Simulation summary

Compound	Symmetry	System	Functional	Result	measured
KNb$_{8}$O$_{14}$	P$\bar{3}$m1	-	r2SCAN	calculated band gap 0.00 eV	-
LaSiO3	P21/c	(10-2) surface	r2SCAN	surface energy 0.92 J/m²	-
Li$_{19}$Ga$_{8}$C$_{48}$	P$\bar{3}$m1	-	r2SCAN+rVV10	shear modulus 85 GPa; Young's modulus 206 GPa	-
Na3TaO4	I-43m	-	r2SCAN	net moment 0.00 μB per atom	-
GeO2	C2/c	-	HSE06	calculated least direct gap 5.43 eV	GeO2 (rutile, P42/mnm): band gap 4.68 eV (10 K, optical absorption)
Co$_{5}$Ni$_{2}$Pt$_{5}$ (12$\bar{1}$) surface	P$\bar{1}$	-	r2SCAN	surface energy 1.86 J/m²	-
Sr2OF2	P-3m1	-	HSE06	calculated least direct gap 5.88 eV; calculated band gap with spin-orbit coupling 5.85 eV	-
Y$_{3}$Ni$_{2}$RhAs$_{3}$	Cmcm	-	r2SCAN	net moment 0.00 μB per atom	-
zinc-blende beryllium sulphide	-	P dopant on a S site	the study of a defect in DD-RSH-CAM (with r2SCAN's lattice and size correction)	defect's donor level by DD-RSH-CAM, below the conduction-band bottom 3.97 eV; defect's acceptor level by DD-RSH-CAM, above the valence-band top 1.70 eV; defect's deepest level by DD-RSH-CAM, from the nearer band edge 1.70 eV	-
Zn$_{15}$Ni$_{13}$Co$_{2}$O$_{30}$(OH)$_{2}$	Cm	-	r2SCAN+U	net moment 0.03 μB per atom	-
TaPt5Al	P4/mmm	-	r2SCAN	bulk modulus 231 GPa	-
W2Re3O2N8H5	P1	-	r2SCAN+rVV10	shear modulus 56 GPa; Young's modulus 151 GPa	-